Computed values

Formula	Symmetry	Case	Method	Remark	Result	observed
TiPt3Si4	Pm	substitutional gallium impurity at the silicon site (site 2 of 4), site fraction 1/16	GGA-PBE	-	DOS within ~0.4 eV of E_F 0.503 states/eV per atom	-
BiSbSeTe2	P21/m	2D sheet, 2-layer-thick film	PBE+D3(BJ)	-	ionization potential 4.9 eV	-
HgZnS2	P3m1	substitutional lithium impurity at the mercury site, site fraction 1/9	GGA-PBE	doubtful	net magnetic moment of the simulation cell (spin only) 0.000 μB; maximum local spin moment 0.000 μB	-
TaTiV2Si8	C222	-	r²SCAN	-	ΔE_f -0.4 eV atom⁻¹	-
zabuyelite (Li2CO3)	C2/c	neutral O vacancy (3-fold site), 36-atom cell	RPBE	-	computed maximum bandgap in the neighbourhood of the Fermi energy 3.475 eV; computed occupied-unoccupied gap 3.475 eV	undoped Li2CO3 (C2/c): optical gap 7.5 eV (roughly, between 7.1 and 7.6 eV by the onset's assumed shape, at 295 K, by reflection electron energy loss spectroscopy)
WGe2	I4/mmm	substitutional tin impurity at the germanium site, site fraction 1/18	r²SCAN	-	unit-cell parameter a 3.340 angstrom; c-axis lattice parameter 8.243 angstrom; mean distance between the dopant and its 10 nearest neighbours 2.784 angstrom; volume change per atom 1.715 %	-
tetragonal WSi2	-	(001) facet, t_film = 3.9 Å	GGA-PBE	-	mean NN distance 2.537 angstrom; slab thickness between the outermost nuclei 2.503 angstrom; shortest interatomic distance d_min 2.504 angstrom	-
CoAgCu	I4mm	(110) facet, t_film = 7.4 Å	PW91	-	WF 4.3 eV	-
Ti2TaVGe4Si4	C222	-	PET-OMat-S (machine-learned potential)	-	ΔE_f -0.4 eV atom⁻¹	-
ZrSSe	P63mc	-	LDA	doubtful	DOS within ~0.4 eV of E_F 0.302 states/eV per atom	-
ZnTe	-	(10-10)-oriented film, t ≈ 7 Å, outermost Te atoms replaced with Se	HSE06@PBE	-	CBM depth below vacuum 3.5 eV	-
FePd	R-3m	-	SevenNet-l3i5 (machine-learned potential)	-	elastic modulus C44 39.59 GPa	-
PdCo2Si6	P-3m1	substitutional molybdenum impurity at the palladium site, site fraction 1/4	r²SCAN	-	DOS within ~0.4 eV of E_F 0.258 states/eV per atom	-
VNiSi	F-43m	(110) surface, 7.8 Å film	GGA-PBE	-	CBM depth below vacuum 4.8 eV	-
AlCu	P4/mmm	-	GGA-PBEsol	-	unit-cell parameter a 2.785 angstrom; c-axis lattice parameter 3.348 angstrom; mass density 5.789 g/cc; mean NN distance 2.585 angstrom; shortest interatomic distance d_min 2.585 angstrom	AlCu (body-centered orthorhombic): density 5.13 g/cm³
Hf2Zr2N3	R3m	neutral zirconium vacancy (3-fold site), 28-atom supercell, -0.8% in-plane biaxial strain, (0001)-oriented in the ordered crystal's frame, pure-element reservoirs	MACE-MPA-0 (machine-learned potential)	-	formation energy 3.1 eV	-